{"formula": "GeHf3O8", "sg": "C2, No. 5", "xc": "PET-OMat-S (machine-learned potential)", "mean atomic volume [Å³ per atom]": 27.9}
{"formula": "bcc indium", "xc": "PET-OMat-S (machine-learned potential)", "mean atomic volume [Å³ per atom]": 27.7, "measured": "In (I4/mmm): volume = 25.49 Å³/atom (diffraction)"}
{"formula": "BaZnCO3F2", "sg": "P63/m, No. 176", "case": "biaxial ε∥ = -1.5%, (10-10) plane", "xc": "PBEsol", "mean atomic volume [Å³ per atom]": 12.2, "measured": "unstrained BaZnCO3F2 (P63/m): volume = 12.56 Å³/atom (diffraction)"}
{"formula": "ordered Sc0.8In0.2N", "sg": "R-3m, No. 166", "xc": "r²SCAN", "mean atomic volume [Å³ per atom]": 11.6}
{"formula": "Ag3In4Sn", "sg": "Pm, No. 6", "case": "+2% [001] uniaxial strain", "xc": "LDA", "mean atomic volume [Å³ per atom]": 21.8}
{"formula": "YAl2N3", "sg": "Immm, No. 71", "xc": "PBEsol", "mean atomic volume [Å³ per atom]": 10.5}
{"formula": "Sr4ScNbSe8", "sg": "C2/m, No. 12", "xc": "PBE", "mean atomic volume [Å³ per atom]": 29.4}
{"formula": "PbF2 (lead fluoride)", "sg": "Fm-3m, No. 225", "xc": "BLYP", "mean atomic volume [Å³ per atom]": 18.8, "measured": "volume = 17.46 Å³/atom (diffraction)"}
{"formula": "MgPbF6", "sg": "P4/mmm", "case": "at 3 GPa", "xc": "MACE-MPA-0 (machine-learned potential)", "mean atomic volume [Å³ per atom]": 17.9, "measured": "MgPbF6 (R-3) at ambient pressure: volume = 13.88 Å³/atom (diffraction)"}
{"formula": "PtSeTe", "sg": "P3m1, No. 156", "case": "at a pressure of 1 GPa", "xc": "optB88-vdW", "mean atomic volume [Å³ per atom]": 23.6}
{"formula": "K7VSb4", "sg": "Pmn21, No. 31", "xc": "PBE", "mean atomic volume [Å³ per atom]": 38.8}
{"formula": "BaSrMn2O6", "sg": "Fm-3m, No. 225", "xc": "MACE-MPA-0 (machine-learned potential)", "remark": "not the ground state", "mean atomic volume [Å³ per atom]": 12.4}